Calculated properties

HfNi2Si2 [I4/mmm], -0.8% biaxial strain in the (001) plane; PET-OMat-S (machine-learned potential); strain energy: 0.933 meV per atom; mean in-plane stress (negative in compression): -1.419 GPa
GaCu2InO4 [No. 164]; DFT (PBE); Hill-averaged shear modulus GH: 41.66 GPa; Young's modulus E in the Hill approximation: 112.9 GPa; elastic stiffness constant C11: 170.3 GPa; elastic stiffness constant C12: 78.58 GPa; elastic stiffness constant C13: 95.58 GPa
Al2PBi [No. 160]; DFT (PBE); average volume per atom: 26.5 Å³ per atom
Hf2TiN3 [P-3m1], -1.5% biaxial strain in the (0001) plane; DFT (PBEsol); a: 3.082 angstrom; cell parameter along the c axis: 7.688 angstrom; theoretical density: 11.73 g cm⁻³; mean nearest-neighbour (NN) spacing: 2.179 angstrom; minimum first-shell coordination distance d_min of Hf: 2.205 angstrom; longest Hf–X distance (X = first-shell neighbor): 2.229 angstrom
Ga5P4As [I-4m2]; SevenNet-0 (machine-learned potential); elastic stiffness constant C44: 33.62 GPa; νH: 0.320; empirical Vickers hardness estimate: 4.328 GPa; isotropic aggregate VP: 5.043 km/s; vt (polycrystal): 2.594 km/s; Debye temperature from elastic constants: 311.8 K
HfSiO4 [Cmmm], on the lattice of HfGeO4; DFT-LDA; static dielectric constant ε0: 34.0 [experimental value: unstrained HfSiO4 (amorphous): static permittivity 11]
BCT-zinc oxide; DFT-LDA; average volume per atom: 12.0 Å³ per atom [experimental value: ZnO (P63mc): volume 11.80 Å³/atom (diffraction)]
ZnSnN2 [R3m]; DFT (PBEsol); lowest ω_opt(Γ) (< 0 if imaginary): 91.84 cm⁻¹
Ti3Ru2Al3 [Pmm2], +1.6% uniaxial strain along [100], other dimensions held; DFT (PBE); magnetic moment per atom: 0.09 Bohr magnetons per atom
In4Al2N4AsP [No. 8], +3% uniaxial strain along [010], other dimensions held; r2SCAN meta-GGA; mean nearest-neighbour (NN) spacing: 2.103 angstrom; minimum first-shell coordination distance d_min of As: 2.385 angstrom; longest As–X distance (X = first-shell neighbor): 2.592 angstrom
TaNiSi2 [No. 31], on the lattice of HfNiSi2; AM05; DOS near EF (about ±0.2 eV): 0.426 states/eV per atom
Ti2GaAl [No. 123], +2.25% biaxial strain in the (001) plane; DFT-LDA; lowest ω_opt(Γ) (< 0 if imaginary): 158.6 cm⁻¹